DFT results

formula & space group & case & measured & functional & result \\
\hline
ordered MgTiIrIn$_{0.5}$Al$_{0.5}$ & P$\bar{4}$m2 & -1% (001) biaxial strain & - & DFT-r2SCAN & hole conductivity effective mass (directional harmonic mean) 0.666 m_0; median ħω of optical transitions 2.655 eV; E$_{strain}$ 1.426 meV/atom; average in-plane stress (σ$_{xx}$ + σ$_{yy}$)/2 (tensile > 0) -1.376 GPa \\
intermetallic CrPt$_3$ & P6$_3$/mmc & - & Cr0.25Pt0.75 (Pm-3m): saturation moment per atom = 0.63 μB (spontaneous magnetization) & WC & total magnetic moment per atom 0.59 μB per atom \\